{"compound": "Y4In2O", "space_group": "P21/m", "system": "biaxially strained by +2% in the (001) plane", "method": "PBEsol", "D(E) averaged from about 0.4 eV below to about 0.4 eV above E_F [states/eV per atom]": 0.692, "energy relative to the unstrained structure [meV/atom]": 4.682, "average of the two in-plane principal stresses (tension taken as positive) [GPa]": 1.396}
{"compound": "GeBr4", "space_group": "C2/c", "method": "HSE06+D3", "average first-shell bond length around the Br site [Å]": 2.277}
{"compound": "wolframite-type ScTaO4", "system": "+2.4% axial strain in the [010] direction", "method": "TM", "calculated VBM–CBM gap [eV]": 4.18}
{"compound": "LaC2", "space_group": "C2/m", "method": "r²SCAN", "atomic volume [Å^3/atom]": 15.7, "lab value": "LaC2 (I4/mmm): volume 16.95 Å³/atom (diffraction)"}
{"compound": "KNa2AsO4", "space_group": "I-42m", "method": "HSE06", "calculated direct gap E_g,dir [eV]": 5.670}
{"compound": "Mg3S2Te", "space_group": "P63mc", "method": "r²SCAN", "D_calc [g cm⁻³]": 2.827, "mean nearest-neighbor separation [Å]": 2.498, "lattice parameter a [Å]": 4.200, "lattice parameter c [Å]": 20.35, "⟨d_NN⟩ (Mg site, 4-fold coordination) [Å]": 2.571}
{"compound": "Ru7Ir3", "space_group": "P-6m2", "method": "PET-OMat-S (machine-learned potential)", "C44 [GPa]": 141.3, "ν_VRH": 0.270, "longitudinal wave speed c_L in a polycrystal [km/s]": 5.953, "transverse sound velocity v_t of the polycrystalline aggregate [km/s]": 3.342, "θ_D from elastic constants [K]": 459.6}
{"compound": "Ru4Ag2CuNi5", "space_group": "Cm", "system": "Cm order with 33% unlike pairs", "method": "PET-OMat-S (machine-learned potential)", "atomic volume [Å^3/atom]": 13.2}
{"compound": "NiCo6Al", "space_group": "P4/mmm", "method": "r2SCAN+rVV10", "enthalpy of formation [eV per atom]": -0.09}
{"compound": "Au4Sn3Sb", "space_group": "I4/mmm", "method": "PET-OMat-S (machine-learned potential)", "lowest Γ-point phonon frequency excluding acoustic modes (imaginary reported as negative) [1/cm]": 12.13}
{"compound": "HfRuFeGe", "space_group": "F-43m", "method": "r²SCAN", "remark": "doubtful: two programs disagree under PBEsol", "589 nm refractive index": 5.405, "extinction coefficient at 193 nm": 2.898}
{"compound": "La5Zn3", "space_group": "P63/mcm", "method": "PBEsol+SOC", "calculated VBM–CBM gap [eV]": 0.00}
{"compound": "Cd4ZnSTeSe3", "space_group": "C2", "system": "+1.6% axial strain in the [010] direction", "method": "M11", "calculated direct gap E_g,dir [eV]": 6.524}
{"compound": "Co2PtNi2Al3", "space_group": "Pmm2", "method": "MS-PBEl", "D(E) averaged from about 0.2 eV below to about 0.2 eV above E_F [states/eV per atom]": 0.561}
{"compound": "Sr3Rh7Cu2", "space_group": "R-3m", "system": "under 10 GPa", "method": "HSE06", "calculated VBM–CBM gap [eV]": 0.00}
{"compound": "PdIn3Bi3", "space_group": "I4mm", "method": "HSE06", "calculated VBM–CBM gap [eV]": 0.00}
{"compound": "Cs3SO4F", "space_group": "P-43m", "method": "PBEsol", "Voigt–Reuss–Hill shear modulus [GPa]": 12.04, "modulus of elasticity (Hill average) [GPa]": 31.39, "C11 [GPa]": 42.52, "C12 [GPa]": 18.66, "C44 [GPa]": 12.12}
{"compound": "YTaN2O", "space_group": "P4mm", "system": "under 10 GPa", "method": "TPSS", "electron band mass [m_e]": 0.21}
{"compound": "ScGa", "space_group": "Pnma", "method": "r2SCAN+SOC", "atomic volume [Å^3/atom]": 19.8, "lab value": "ScGa (Cmcm): volume 19.98 Å³/atom (diffraction)"}
{"compound": "InPbSb", "space_group": "P63mc", "system": "on the lattice of InSnSb", "method": "LDA", "D(E) averaged from about 0.2 eV below to about 0.2 eV above E_F [states/eV per atom]": 0.396}
{"compound": "LiSmPd2P2", "space_group": "P-3m1", "system": "+2.4% uniaxial strain along [1-100], other dimensions held", "method": "PBEsol", "mean nearest-neighbor separation [Å]": 2.549, "d_min(Pd–first shell) [Å]": 2.426, "distance from Pd to its farthest first-shell neighbor [Å]": 2.636}
{"compound": "Mg2Zn2Se3Te", "space_group": "P3m1", "method": "r²SCAN", "lowest Γ-point phonon frequency excluding acoustic modes (imaginary reported as negative) [1/cm]": 36.46}
{"compound": "Ca2ScBiSn2O9", "space_group": "Cmmm", "method": "HSE06", "strong-absorption edge at α = 10 × 10⁴ cm⁻¹ [eV]": 4.152, "589 nm reflectivity [%]": 13.78, "589 nm refractive index": 2.181, "extinction coefficient at 589 nm": 0.000, "193 nm refractive index": 1.776, "extinction coefficient at 193 nm": 1.200}
{"compound": "BaSrLuFeO6", "space_group": "F-43m", "method": "r²SCAN", "largest on-site spin moment [μB]": 2.558}